Computed values

compound; space group; case; functional; result; expt.
Sn2Mn3S3Se2; R3m; -; TASK; "electronic density of states near the Fermi level (within about 0.2 eV) 0.197 states/eV per atom; spin polarization near the Fermi level -5.94 %; maximum site-projected spin moment 4.490 μ_B"; -
Ni5Si; Cmmm; under biaxial strain of -0.8% in the (001) plane; GGA-PBEsol; average volume per atom 10.3 Å^3/atom; -
D03 Fe3Si; -; uniaxial strain ∥ [001]: +1.2%; PBEsol+DMFT; calculated Eg 0.00 eV; unstrained Fe3Si (Fm-3m): band gap 0 eV (metallic, no gap)
WReSeS3; -; ultrathin sheet, uniaxial strain εxx = +1%, x ∥ shortest lattice vector; r²SCAN; "a-axis lattice constant 3.214 Å; lattice constant b 5.613 Å; nearest-neighbor distance averaged over all atoms 2.408 Å; geometric thickness (center to center of the outermost atoms) 3.247 Å; min. Re–1NN distance 2.364 Å; first-shell Re bond distance (max.) 2.539 Å"; -
CuW3; Immm; -; PET-OMAD-S (machine-learned potential); ΔHf 0.32 eV/atom; -
LiMgFeO3; Imm2; +1.5% uniaxial strain along [001]; LDA+U; maximum site-projected spin moment 4.114 μ_B; -
BaLi4As2; R-3m; -; r²SCAN; electron effective mass 0.44 m_e; -
BiVO4; Cmcm; -; SCAN; average volume per atom 16.0 Å^3/atom; BiVO4 (Pbcn): volume 13.46 Å³/atom (diffraction)